Calculated properties

GeO2 in I4/m
functional: DFT (r2SCAN)
formation energy: -1.75 eV per atom
lab value: GeO2 (phase not stated): formation enthalpy = -129.2 kcal/mol, or -1.868 eV/atom (298 K, apparently amorphous form, calorimetry)

Ba2AgAuSb2 in P-6m2, #187
functional: r2SCAN+SOC
remark: doubtful: it includes the strain energy of another functional's geometry
formation energy: -1.00 eV per atom

Mg2CdZnSe4 in Pmm2, #25
functional: r2SCAN+D3(BJ)-ATM
volume: 25.6 Å³ per atom

LaCuO3 in R-3c, -1.5% biaxial strain in the (10-10) plane, other dimensions held
functional: DFT (r2SCAN)
mean distance to the nearest neighbour: 2.031 Å
shortest distance from Cu to its first shell of neighbours: 1.918 Å
longest distance from Cu to its first shell of neighbours: 1.930 Å

In2Ga2PAs3 in R3m, #160, at p = 4 GPa
functional: DFT (PBEsol)
lowest optical phonon at the zone centre (negative if imaginary): 34.54 cm⁻¹

CsKRb3F5 in Cm
functional: DFT (r2SCAN)
volume: 22.6 Å³ per atom

silver orthothiophosphate in Pmn21, #31, under biaxial strain of +0.5% in the (100) plane
functional: DFT (PBEsol)
computed band gap: 0.95 eV
lab value: unstrained Ag3PS4 (Pmn21): band gap = 2.43 eV (powder, diffuse reflectance)

CdZn3O4 in P-4m2
functional: PET-OMat-S+D3(BJ) (machine-learned potential)
shear modulus (Hill average): 29.77 GPa
Young's modulus (Hill average): 82.69 GPa
elastic constant C11: 181.4 GPa
elastic constant C12: 73.67 GPa
elastic constant C13: 115.0 GPa
elastic constant C33: 147.1 GPa

MgPtNiAl in F-43m, #216
functional: PBEsol+DMFT
largest lasting moment of a d shell in the paramagnet: 0.108 μB
largest instantaneous moment of a d shell: 0.924 μB
mass enhancement of the quasiparticles: 1.220

CaBiO2I in Cmcm
functional: hybrid DFT (HSE06)
formation energy: -1.87 eV per atom

CrGa2 in P6/mmm, #191
functional: HISS
lowest optical phonon at the zone centre (negative if imaginary): 43.73 cm⁻¹

HfIrCoAl in F-43m, #216
functional: MN12-SX
magnetic moment: 0.25 μB per atom

YGa2AlN4 in Pmm2, #25
functional: DFT (r2SCAN)
lowest optical phonon at the zone centre (negative if imaginary): 123.1 cm⁻¹
mean electronic relative permittivity: 5.815
long-wavelength refractive index (mean over directions): 2.412

MgCdGe2P3As in P1, #1
functional: SevenNet-l3i5+D3(BJ) (machine-learned potential)
volume: 22.7 Å³ per atom

Zr6CN5 in R32, #155, constrained to the Nb6CN5 lattice
functional: DFT (r2SCAN)
resistivity from phonons at 300 K (in the basal plane): 65.08 μΩ cm
resistivity from phonons at 300 K (along c): 36.17 μΩ cm
electron-phonon coupling constant λ: 0.979
electrons' mean free path at 300 K: 2.262 nm

BaSr3Ga4In4 in Pm
functional: DFT (r2SCAN)
remark: without LO-TO splitting
highest zone-center phonon: 170 cm⁻¹